According to optB88-vdW, Ru2VGe [Fm-3m, #225] has a net magnetic moment of 0.25 μB per atom.
According to BEEF-vdW, rock-salt BaO has an elastic constant C33 of 113 GPa, an elastic constant C44 of 36.1 GPa and an elastic constant C66 of 36.1 GPa. In the lab, BaO (Fm-3m) shows a C44 of 34 GPa (NaCl structure).
According to r²SCAN, enargite-type Cu3PS4 has a lattice constant a of 7.220 Å, a lattice constant b of 6.291 Å and a lattice constant c of 6.038 Å. When Cu3PS4 (Pmn21) is measured, a = 7.289, b = 6.334, c = 6.083 Å (single crystal, 296 K, single-crystal XRD, on the paper's own axes).
According to r²SCAN, Cu has an isotropic shear modulus of 57.6 GPa, an isotropic Young's modulus of 155 GPa, an isotropic Poisson's ratio of 0.342, an elastic constant C11 of 202 GPa, an elastic constant C12 of 144 GPa and an elastic constant C13 of 144 GPa. When it is measured, the shear modulus is 45 GPa (approximate), the Young's modulus is 117 GPa (bulk material), the Poisson's ratio is 0.34 (polycrystal, 295 K), the C11 is 168 GPa (single crystal, 300 K) and the C12 is 121.4 GPa (single crystal, 300 K).